Computed values

an estimate of Ce³⁺'s light (PBEsol ΔSCF and a learned potential's force constants, scaled to measurement) gives double perovskite YBa<sub>2</sub>SbO<sub>6</sub> a predicted energy of the 5d–4f luminescence of Ce³⁺ of 3.17 eV. an estimate of Ce³⁺'s light (r2SCAN+U ΔSCF and a learned potential's force constants, scaled to measurement) predicts that NaSrCaSi4O10F (P-1) has a predicted energy of the 5d–4f luminescence of Ce³⁺ of 3.27 eV. an estimate of Ce³⁺'s light (PBEsol ΔSCF and a learned potential's force constants, scaled to measurement) gives sodium gadolinium sulfide (NaGdS<sub>2</sub>) (R-3m) a predicted energy of the 5d–4f luminescence of Ce³⁺ of 2.35 eV. an estimate of Ce³⁺'s light (PBEsol ΔSCF and a learned potential's force constants, scaled to measurement) predicts that YLiSiO<sub>4</sub> (P2<sub>1</sub>/c) has a predicted energy of the 5d–4f luminescence of Ce³⁺ of 3.44 eV. an estimate of Ce³⁺'s light (r2SCAN+U ΔSCF and a learned potential's force constants, scaled to measurement) gives yttrium metaphosphate (YP<sub>3</sub>O<sub>9</sub>) (Cc) a predicted energy of the 5d–4f luminescence of Ce³⁺ of 4.04 eV. an estimate of Ce³⁺'s light (r2SCAN+U ΔSCF and a learned potential's force constants, scaled to measurement) predicts that Sr<sub>3</sub>Ga<sub>3</sub>Ge<sub>2</sub>NbO<sub>14</sub> (P321) has a predicted energy of the 5d–4f luminescence of Ce³⁺ of 3.19 eV. an estimate of Ce³⁺'s light (r2SCAN+U ΔSCF and a learned potential's force constants, scaled to measurement) predicts that gadolinium aluminate perovskite (Pnma) has a predicted energy of the 5d–4f luminescence of Ce³⁺ of 3.75 eV. an estimate of Ce³⁺'s light (PBEsol ΔSCF and a learned potential's force constants, scaled to measurement) predicts that La<sub>2</sub>Sr<sub>2</sub>O<sub>5</sub> (Cmce) has a predicted energy of the 5d–4f luminescence of Ce³⁺ of 2.30 eV.